DFT-r2SCAN run on ThMn2Fe2Si4 [P4mm] finished: atomic volume = 13.8 Å3/atom
r2SCAN+D4 run on orthorhombic AuCl [Ibam] finished: atomic volume = 25.2 Å3/atom
DFT-HSE06 run on orthorhombic AlFeBaTe4 [Imm2] finished: computed bandgap = 0.14 eV
r2SCAN+rVV10 run on tetragonal CaLi2As2 [I4/mmm] finished: magnetic moment per atom = 0.00 μB per atom
DFT-r2SCAN run on MnRuIrGa [F-43m] finished: calculated density = 12.82 g cm⁻³, energy relative to competing phases = -30 meV atom⁻¹, cohesion energy = 5.32 eV/atom, total DOS at the Fermi energy = 0.51 per eV per atom
r2SCAN+rVV10 run on YGaCl [P-3m1] finished: E_exfol = 13.2 meV Å⁻², isolated-layer ionization energy IE (work function if metallic) = 4.08 eV, isolated-layer net areal moment density m/A = 0 μB per nm², computed band gap increase from bulk to freestanding monolayer = 0.00 eV, vacuum level difference across the freestanding monolayer = 0.00 eV
DFT-r2SCAN run on rhombohedral In3Ni4MnLi2 [R3m] finished: calculated density = 7.56 g cm⁻³, energy relative to competing phases = 66 meV atom⁻¹, cohesion energy = 3.43 eV/atom, total DOS at the Fermi energy = 0.34 per eV per atom
DFT-r2SCAN run on orthorhombic AlYC [Cmcm] finished: atomic volume = 16.4 Å3/atom
DFT-PBE run on CoPS [P213] finished: bulk modulus B = 155 GPa
DFT-HSE06 run on monoclinic AlLiH4 [Cc] finished: computed minimum direct energy gap = 6.96 eV
DFT-r2SCAN run on orthorhombic AgCsCl2 [Pmmm] finished: calculated density = 4.16 g cm⁻³, cohesion energy = 2.95 eV/atom
DFT-r2SCAN run on filled skutterudite Fe4CeSb12 finished: computed bandgap = 0.00 eV
r2SCAN+rVV10 run on cubic InAuCs2Cl6 [Fm-3m] finished: magnetic moment per atom = 0.00 μB per atom
DFT-r2SCAN run on Th2BiTe [Fm-3m] finished: enthalpy of formation = -0.97 eV/atom
DFT-r2SCAN run on monoclinic NbPbS3 [Pc], species: Li finished: exothermicity of the reaction with solid Li = 2.50 eV per Li atom, relative mass increase Δm/m0 for the first Li uptake step = 0.9 %
r2SCAN+rVV10 run on tetragonal Ga3CuGd [I4mm] finished: calculated density = 8.13 g cm⁻³, energy relative to competing phases = -30 meV atom⁻¹, cohesion energy = 4.05 eV/atom, total DOS at the Fermi energy = 0.23 per eV per atom
r2SCAN+rVV10 run on BiSbIBr [C2/m] finished: enthalpy of formation = -0.42 eV/atom
HSEsol run on tetragonal GaLiSiS4 [I-4] finished: enthalpy of formation = -0.99 eV/atom
r2SCAN+U run on perovskite TiMnO3 finished: atomic volume = 10.4 Å3/atom; vs experiment: TiMnO3 (R-3): volume 10.89 Å³/atom (diffraction)
r2SCAN+rVV10 run on BaSiO3 [Pnma] finished: calculated density = 4.50 g cm⁻³, energy relative to competing phases = 14 meV atom⁻¹, cohesion energy = 6.39 eV/atom; vs experiment: BaSiO3 (P212121): density 4.4 g/cm³ (given as specific gravity)
r2SCAN+U run on orthorhombic Cr2O3 [Fddd] finished: atomic volume = 10.4 Å3/atom; vs experiment: Cr2O3 (R-3c): volume 9.66 Å³/atom (diffraction)
vdW-DF-cx run on monoclinic Tl3Sb2O4F [Cm] finished: magnetic moment per atom = 0.00 μB per atom
DFT-r2SCAN run on tetragonal MnKCl3 [P4/mbm] finished: magnetic moment per atom = 0.00 μB per atom
DFT-HSE06 run on Tl2Cu2SnSe4 [Fmm2] finished: computed bandgap = 0.94 eV
r2SCAN+U run on monoclinic Ti2LiCl6 [C2/m] finished: atomic volume = 23.0 Å3/atom
DFT-r2SCAN run on tetragonal MoAg4O5 [I-4] finished: enthalpy of formation = -0.93 eV/atom
DFT-r2SCAN run on tetragonal V2TlNSe2 [P4/mmm] finished: largest atom-resolved magnetic moment = 1.26 μ_B, saturation magnetic polarisation Js = 0.00 T, magnitude of the spin polarisation of the Fermi-level density of states = 0.0 %, energy of the lowest non-ferromagnetic order relative to the ferromagnetic state = -33 meV per magnetic atom
DFT-PBE run on FeCl2 [R-3] finished: largest atom-resolved magnetic moment = 3.37 μ_B, saturation magnetic polarisation Js = 0.22 T, energy of the lowest non-ferromagnetic order relative to the ferromagnetic state = -60 meV per magnetic atom; vs experiment: FeCl2 (R-3m): ordered moment 4.2 μB (for Fe, 4.2 K); FeCl2 (phase not stated): saturation magnetisation 0.758 T (single crystal, along c, 1.3 K, field-induced saturation of a metamagnet)
DFT-r2SCAN run on tetragonal Fe2O5As [I4_1md] finished: calculated density = 4.57 g cm⁻³, energy relative to competing phases = 54 meV atom⁻¹, cohesion energy = 4.78 eV/atom
DFT-r2SCAN run on monoclinic FeLi4SbO6 [C2] finished: calculated density = 4.49 g cm⁻³, energy relative to competing phases = -3 meV atom⁻¹, cohesion energy = 4.53 eV/atom
DFT-HSE06 run on CoIrS3 [Pna21] finished: computed minimum direct energy gap = 1.11 eV
r2SCAN+rVV10 run on tetragonal PdCuCs2F6 [I4/mmm] finished: enthalpy of formation = -2.28 eV/atom